PBE+D3(BJ) predicts that trigonal O₄SnZr in #164 has a lattice parameter a of 3.246 Å, a unit-cell parameter c of 9.136 Å, a D_calc of 5.455 g/cm3, a mean nearest-neighbor separation of 2.118 Å, a shortest Sn nearest-neighbour distance of 2.125 Å and a longest Sn–neighbour distance in the first coordination sphere of 2.125 Å.

HSE06@PBE predicts that trigonal Al₂GaN₃ in #156 has a theoretical E_g^dir of 4.338 eV. Experiment gives Al2GaN3 (alloy, P63mc) a band gap of 4.87 eV (film, optical transmittance and reflectance).

PBE+D3(BJ) predicts that orthorhombic MoS₈W₃ in #44 (-3% [100] uniaxial strain, lateral dimensions fixed) (remark: doubtful) has a conduction-band effective mass of 0.48 m_e.

rev-vdW-DF2 gives CdI2-type manganese(II) iodide (pressure: 6 GPa) (remark: not the ground state) a maximum local spin moment of 4.271 μ_B. In experiments on MnI2 (trigonal, P-3m1) at ambient pressure, the ordered moment is 4.6 μB (for Mn, 1.3 K).

EAM (force field) predicts that epsilon-iron has a bulk modulus B_0 of 102 GPa. In the lab, Fe (body-centered cubic, Im-3m) shows a bulk modulus of 167.6 GPa (300 K, white-beam X-ray radiography in Paris-Edinburgh press).

DFT (r2SCAN) predicts that YLuAl2O6 in P-3m1 has a lattice parameter a of 3.414 Å, a unit-cell parameter c of 11.44 Å, a D_calc of 5.954 g/cm3, a mean nearest-neighbor separation of 1.927 Å, a shortest Lu nearest-neighbour distance of 2.224 Å and a longest Lu–neighbour distance in the first coordination sphere of 2.224 Å.

DFT-PBEsol gives tetragonal C₃HfTa₂ in #139 a bulk modulus B_0 of 312 GPa.

DFT (LDA) predicts that tetragonal titanium oxyfluoride in #123 has a lattice parameter a of 3.856 Å, a unit-cell parameter c of 3.645 Å, a D_calc of 3.121 g/cm3 and a mean nearest-neighbor separation of 1.875 Å. In the lab, TiOF2 (cubic, Pm-3m) shows a density of 3.09 g/cm³ (X-ray diffraction).